Calculated properties

CrF<sub>3</sub>Rb (P4/mbm) was studied in r2SCAN+U, where its cell volume per atom equals 15.3 Å³/atom.

Am<sub>2</sub>CN<sub>2</sub>O<sub>2</sub> (P-3m1) was studied in r2SCAN, where its cell volume per atom equals 15.2 Å³/atom.

Within PBE, RhSi<sub>3</sub>Sr (I4mm) (no spin) is found to have a cell volume per atom of 18.4 Å³/atom.

Within vdW-DF3-opt2, HoAu7 (Fm-3m) is found to have a cell volume per atom of 18.4 Å³/atom.

Within r2SCAN, FeMoO5 (Cm) is found to have a cell volume per atom of 18.8 Å³/atom.

Within r2SCAN, VReSn<sub>2</sub>As<sub>2</sub> (P2<sub>1</sub>/m, no. 11) is found to have a cell volume per atom of 18.3 Å³/atom.

CGeTa<sub>2</sub> (P6<sub>3</sub>/mmc) was studied in PBE, where its cell volume per atom equals 14.3 Å³/atom.

BaFe2O4 (Ama2) was studied in r2SCAN+U, where its cell volume per atom equals 16.2 Å³/atom. Measurements on BaFe2O4 (Cmc21) find a volume of 15.40 Å³/atom (diffraction).